| crystal | space group | system | theory | result | expt. |
|---|---|---|---|---|---|
| In2Al3P2As3 | No. 44 | at the lattice parameters of Ga2Al3P2As3 | PBEsol | mean electron effective mass 0.31 m_e | - |
| SnZnTe2 | No. 187 | - | LDA | volume 33.1 Å³/atom | - |
| InAlPSb | No. 25 | - | PET-MAD-S 1.6 (machine-learned potential) | bulk modulus 58 GPa | - |
| Ba2Bi | No. 139 | - | PBE | density of states within about 0.2 eV of the Fermi level 0.656 states/eV per atom | - |
| PdAgCuIn | No. 156 | - | LDA | density of states within about 0.2 eV of the Fermi level 0.374 states/eV per atom | - |
| GeBiSbTe4 | - | two-dimensional structure, biaxial in-plane strain ε = +0.5% | SevenNet-l3i5 (machine-learned potential) | energy relative to the unstrained cell 0.287 meV/atom; mean in-plane stress, positive in tension 0.398 N/m | - |
| ScGaInAlO6 | No. 8 | - | PBEsol | shortest distance from Ga to its first shell of neighbours 1.830 Å; longest distance from Ga to its first shell of neighbours 1.855 Å | - |
| HfZr2TiO8 | No. 82 | - | PBEsol | hole mass (harmonic mean over directions) 1.562 m_e | - |
| Li5SbO5 | No. 12 | - | vdW-DF-cx | volume 10.3 Å³/atom | volume = 9.64 Å³/atom (diffraction) |
| aluminum | - | - | PBEsol | density 2.759 g/cm³; mean distance to the nearest neighbour 2.842 Å; lattice constant a 4.020 Å; mean distance from the Al site to its 12 nearest neighbours 2.842 Å | density = 2.699 g/cm³ (99.996% Al), a = 4.05 Å |
| B2AlP2As | No. 156 | uniaxial strain ∥ [0001]: +2.4% | PBEsol | volume 15.3 Å³/atom | - |
| SnSeTe | No. 156 | - | rev-vdW-DF2 | density of states within about 0.2 eV of the Fermi level 0.576 states/eV per atom; mean Fermi velocity 6.985 10⁵ m/s | - |